Nb₃CN₂ [No. 59] was studied in DFT-LDA, where its density of states within about 0.4 eV of the Fermi energy equals 0.462 states/eV per atom.
When FeCr2S4 (Fd-3m) is measured, the ordered moment is 4.2 μB (for Fe, at 4.2 K, by neutron diffraction, on a powder). thiospinel iron thiochromite was studied in DFT (r2SCAN), where its density of states within about 0.4 eV of the Fermi energy equals 0.374 states/eV per atom, its spin polarization P close to the Fermi level equals 98.77 % and its largest on-site spin moment equals 3.327 μB.
Within DFT (PBE), CaTi4S8 [R-3m] (+1% uniaxial strain along [11-20]) is found to have a density of states within about 0.4 eV of the Fermi energy of 0.472 states/eV per atom, a strain energy E_s of 0.686 meV per atom and an axial stress under uniaxial loading (tensile positive) of 1.119 GPa.
Within DFT (PBEsol), MoB₂ (molybdenum diboride) [No. 194] is found to have a density of states within about 0.4 eV of the Fermi energy of 0.279 states/eV per atom.